First-principles data

alpha-BaZrP2O8 (C2/m) | GGA-PBEsol | calculated band gap: 4.39 eV
reidite (ZrSiO4) (I41/a) | GGA-PBEsol | calculated band gap: 4.24 eV [lab value: ZrSiO4 (body-centred tetragonal, I41/amd): band gap 6.5 eV (approximate)]
Al5 Si3 Sr2 (P-4m2), lattice fixed to that of Sr2Ga3Al5 | GAM | calculated band gap: 0.00 eV
3R-silver aluminate | DD-RSH-CAM | calculated band gap: 3.36 eV [lab value: band gap 3.2 eV (3-layer polytype, powder, diffuse reflectance)]